DFT results

Crystal & Space group & Case & Theory & Result & measured \\
\hline
Zn$_{3}$MgSSe$_{3}$ & No. 25 & - & SCAN0 & theoretical lowest direct bandgap 3.756 eV & - \\
ramsdellite titanium dioxide & - & - & HISS & theoretical lowest direct bandgap 5.026 eV & TiO2 (anatase, I41/amd): smallest direct gap = 3.5 eV \\
W$_{4}$Zn$_{3}$CdO$_{16}$ & No. 3 & - & mBEEF & theoretical lowest direct bandgap 3.281 eV & - \\
CuSrSF & No. 129 & - & HSE06 hybrid DFT & theoretical lowest direct bandgap 2.826 eV & band gap = 3.1 eV \\
BiScO$_{4}$ & No. 13 & - & DFT-LDA & theoretical lowest direct bandgap 1.147 eV & - \\
stannite-type InZn$_{2}$CuS$_{4}$ & - & +2.4% [110] uniaxial strain & HSE06 hybrid DFT & theoretical lowest direct bandgap 2.010 eV; E$_{strain}$ 3.017 meV/atom; applied uniaxial stress (σ > 0 for tension) 1.936 GPa & - \\
Al$_{2}$CuAgS$_{4}$ & No. 121 & - & r2SCAN meta-GGA & theoretical lowest direct bandgap 1.821 eV & - \\
MgCa$_{2}$Se$_{3}$ & No. 164 & at the lattice parameters of Ca$_{2}$MgS$_{3}$ & evGW0@PBEsol & theoretical lowest direct bandgap 4.531 eV & - \\